Simulation summary

MACE-MPA-0 (machine-learned potential) run on ZrNiSi (space group I4/mmm) finished: lowest Γ-point phonon frequency excluding acoustic modes (imaginary reported as negative) = 132.2 cm^-1
PET-OMat-S (machine-learned potential) run on AlB3PAs3 (space group Pm) finished: bulk modulus K = 109 GPa
PBEsol run on Zr5HfC3N3 (space group P3m1) finished: enthalpy of formation = -1.32 eV/atom
HSE06 run on Al5As2Sb3 (space group R-3m), -2% (11-20) biaxial strain finished: density of states within about 0.2 eV of the Fermi energy = 0.341 states/eV per atom, mean in-plane normal stress in the tension-positive convention = -2.342 GPa
PBEsol run on MnTa3 (space group P4/mmm) finished: calculated E_gap = 0.00 eV
HISS run on Ag2AuTi (space group I4/mmm) (remark: doubtful: it relaxed to a cell whose proportions differ from the given one's by over 8%) finished: total magnetic moment per atom = 0.50 μ_B/atom
LDA run on PbSr2GeO4 (space group Pmm2) finished: calculated E_gap = 1.03 eV
PBEsol run on Tl3In2Cl2Br3 (space group Cm) finished: volume per atom = 33.4 Å³ per atom
PBEsol run on Cs6OS2 (space group P-3m1) finished: m_e* = 0.34 mₑ
PBEsol run on Pd2Fe2Cr (space group I4/mmm) (remark: doubtful) finished: enthalpy of formation = 0.06 eV/atom
mBJ run on In2AlP2N (space group Cm) (remark: doubtful) finished: direction-averaged hole mass m_h (harmonic mean) = 0.626 mₑ
r²SCAN run on CoTa (space group Pm-3m) (remark: not the ground state) finished: calculated E_gap = 0.00 eV
rVV10 run on Ge2In2STe4 (space group P-3m1) finished: lowest Γ-point phonon frequency excluding acoustic modes (imaginary reported as negative) = -113.8 cm^-1
r²SCAN run on Sn4CaSrSe6 (space group C2/m) finished: volume per atom = 28.2 Å³ per atom
LDA run on wolframite-type magnesium tungsten oxide (space group P2/c) finished: calculated E_gap = 3.34 eV [measured: band gap = 4.06 eV (wolframite, monoclinic)]
MS0 run on cuprite dicopper oxide, +3% [110] uniaxial strain, lateral dimensions fixed finished: calculated E_g (direct) = 0.672 eV [measured: unstrained Cu2O (Pn-3m): band gap = 2.0 eV (bulk)]
rVV10 run on Hf2TiSe6 (space group P-3m1) finished: enthalpy of formation = -1.20 eV/atom
HSE06 run on Ga2Au2La (space group I4/mmm) finished: bulk modulus K = 94 GPa
HSE06 run on Pt5LaP (space group P4/mmm) finished: calculated E_gap = 0.00 eV
r²SCAN run on InBa2O3Br (space group P4/nmm), -1% (001) biaxial strain (remark: without LO-TO splitting) finished: highest optical phonon frequency at Γ = 571 cm^-1
optB86b-vdW run on PtNiTa3 (space group Fmm2) (remark: doubtful: it includes the strain energy of another functional's geometry) finished: energy relative to the composition-weighted average of Ta3Ni2 and Ta3Pt2 in their I4/mmm forms = -13.06 meV per atom
HSE12s run on Ga2B3As3Sb2 (space group Imm2), at a pressure of 16 GPa finished: density of states within about 0.2 eV of the Fermi energy = 0.127 states/eV per atom
PBEsol run on ZrKCs2OCl5 (space group I4mm) finished: volume per atom = 30.1 Å³ per atom
sX-LDA run on InAg2BS4 (space group I-4), +2% (001) biaxial strain finished: calculated E_g (direct) = 2.124 eV
HISS run on Au4PtBa (space group Cmmm), at a pressure of 4 GPa finished: calculated E_gap = 0.00 eV
DD-RSH-CAM run on Mg3HgTe4 (space group P-43m), +3% uniaxial strain along [001], other dimensions held finished: calculated E_gap = 2.20 eV
HISS run on Pd2HfP2 (space group P-3m1) finished: calculated E_gap = 0.00 eV
LDA run on AlCdAsS (space group R3m) finished: lowest Γ-point phonon frequency excluding acoustic modes (imaginary reported as negative) = 56.11 cm^-1
LDA run on SnHgAg2Se2S2 (space group C2) (remark: doubtful: it includes the strain energy of another functional's geometry) finished: enthalpy of formation = -0.22 eV/atom
r²SCAN run on In2Al3N4As (space group R3m) (remark: without LO-TO splitting) finished: highest optical phonon frequency at Γ = 782 cm^-1
rev-vdW-DF2 run on TeSbBr (space group P3m1), constrained to the TeAsBr lattice finished: lowest Γ-point phonon frequency excluding acoustic modes (imaginary reported as negative) = 87.30 cm^-1
r2SCAN+D3(BJ) run on PtNiTe4 (space group P2/m) finished: density of states within about 0.4 eV of the Fermi energy = 0.455 states/eV per atom